Computed values

tetragonal Ge₂SiN₄ in I4̄2d, no. 122, uniaxial strain ε = +3% along [100] by GGA-PBE => theoretical band gap Eg 2.2 eV
tetragonal TiWCo₆ in P4/mmm, no. 123 by GGA-PBE => ΔEf -0.2 eV/atom
orthorhombic CrB, +2% [010] uniaxial strain, lateral dimensions fixed by r²SCAN (remark: without LO-TO splitting) => top zone-centre optical mode 825 cm-1
cubic MoCoSi in F4̄3m, no. 216 by optB88-vdW (remark: doubtful: the smearing may have much effect on the result) => electronic DOS in a window of about ±0.2 eV centered on the Fermi energy 1.692 states/eV per atom, largest atomic spin magnetic moment 0.000 μ_B
hexagonal Ag₆CS in P6̄m2, no. 187, lattice parameters set to Ag₆CSe values by GGA-PBE => mean NN distance 2.492 Å, S-site bond length averaged over the 5 nearest neighbours 2.658 Å
monoclinic ScTaMo₂ in P2/m, no. 10, -1% (001) biaxial strain by GGA-PBE => d_max from Ta to its first coordination shell 3.313 Å, out-of-plane strain normal to (001) 1.113 %
rhombohedral NiZnNBr in R3m, no. 160 by PBE+D3(BJ) (remark: not the ground state) => electronic DOS in a window of about ±0.2 eV centered on the Fermi energy 0.298 states/eV per atom, mean carrier speed at the Fermi energy 2.435 10⁵ m/s, spin polarisation near the Fermi level -17.15 %, largest atomic spin magnetic moment 1.270 μ_B
Mg6ZnO7 in C2/m, -1% biaxial strain in the (100) plane by GGA-PBEsol => d_max from Zn to its first coordination shell 2.133 Å, out-of-plane strain normal to (100) 0.468 %
calcite-type GaBO₃, uniaxial strain ε = -0.5% along [11̄00] by GGA-PBEsol => a 4.575 Å, length of lattice vector c 14.19 Å, mass density 4.962 g/cm^3, mean NN distance 1.503 Å, shortest Ga nearest-neighbour distance 1.990 Å, d_max from Ga to its first coordination shell 1.999 Å [measured: unstrained GaBO3 (R-3c): a = 4.566, c = 14.176 Å (single crystal, 100 K, single-crystal X-ray diffraction)]
delafossite-type CuTaN₂ by GGA-PBE => volume per atom 13 Å³ per atom [measured: volume 12.38 Å³/atom (293 K, diffraction)]
alpha-NiS by r²SCAN => electronic DOS in a window of about ±0.2 eV centered on the Fermi energy 0.595 states/eV per atom
Ru2Co2NiSi10 in R3m by WC => electronic DOS in a window of about ±0.4 eV centered on the Fermi energy 0.340 states/eV per atom
cubic GeTe in Fm3̄m, no. 225 by r²SCAN => a 5.960 Å, mass density 6.283 g/cm^3, mean NN distance 2.980 Å [measured: a = 6.02 Å (cubic), density 6.14 g/cm³ (halite)]
LaAlO3 in I4/mcm, +1.5% shear strain between [110] and [001] by r²SCAN (remark: doubtful) => harmonic mean of the directional hole effective masses 1.535 m₀
monoclinic Ti₄MoAl₃ in Cm, no. 8, -1% (100) biaxial strain by GGA-PBEsol => electronic DOS in a window of about ±0.2 eV centered on the Fermi energy 0.789 states/eV per atom, strain energy 2.483 meV/atom, mean in-plane stress σ∥ (positive = tensile) -2.156 GPa
cubic C in Fd3̄m, no. 227, +3.6% shear deformation between [110] and [001] by GGA-PBEsol => softest optical mode frequency at q = 0 (negative if unstable) 1263 cm-1, mean clamped-ion dielectric constant 5.862, static refractive index n(0) averaged over directions 2.421 [measured: unstrained C (diamond, Fd-3m): electronic permittivity 5.76, refractive index 2.417 (white light)]
tetragonal KYHf₂O₆ in P4/mmm, no. 123, lattice parameters set to KLaHf₂O₆ values by r²SCAN => mean NN distance 2.202 Å, Y-site bond length averaged over the 12 nearest neighbours 2.745 Å
TiV in Pm-3m by GGA-PBE (remark: doubtful) => electronic DOS in a window of about ±0.2 eV centered on the Fermi energy 2.296 states/eV per atom, mean carrier speed at the Fermi energy 3.014 10⁵ m/s, total energy with respect to the P6̄m2 structure -75.51 meV/atom
trigonal MgZnO₂ in P3m1, no. 156 by r²SCAN (remark: doubtful: it includes the strain energy of another functional's geometry) => total energy with respect to the C2/m structure 6.17 meV/atom
rhombohedral AuSnTeSe in R3m, no. 160 by PBE+D3(BJ) => electronic DOS in a window of about ±0.2 eV centered on the Fermi energy 0.433 states/eV per atom, mean carrier speed at the Fermi energy 7.732 10⁵ m/s
monoclinic Ti₃SiSe₈ in C2/m, no. 12, -0.8% (100) biaxial strain by GGA-PBE => electronic DOS in a window of about ±0.4 eV centered on the Fermi energy 0.347 states/eV per atom
rhombohedral ScGaN₂ in R3̄m, no. 166, +0.5% (0001) biaxial strain by GGA-PBEsol => theoretical smallest direct gap 2.830 eV
tetragonal RbCuTiN₂ in P4̄m2, no. 115, -1.6% (110) biaxial strain by GGA-PBEsol => volume per atom 16 Å³ per atom
Pb2GeSiO8 in Cmm2, +1% biaxial strain in the (010) plane by GGA-PBEsol => strain energy 3.306 meV/atom, mean in-plane stress σ∥ (positive = tensile) 4.638 GPa